Computed values

marcasite-type RuAs2 (space group Pnnm) / DFT (LDA) / calculated minimum direct band gap 0.81 eV
tetragonal TlS (space group I4/mcm) / HSE06, corrected for spin-orbit coupling / calculated energy band gap 1.40 eV [experiment: band gap 0.94 eV (thermal gap from electrical transport)]
spinel ZnCr2O4 / DFT-HSE06 / enthalpy of formation -2.21 eV/atom [experiment: formation enthalpy -1550 kJ/mol (298 K, thermochemical tables)]
trigonal Te, r2SCAN+rVV10 optimized structure / G0W0 and the Wannier-Mott model, for the lowest exciton, which may be dark or indirect (remark: with the binding by the Wannier–Mott model) / calculated optical band gap energy 0.51 eV [experiment: band gap 0.33 eV (0 K)]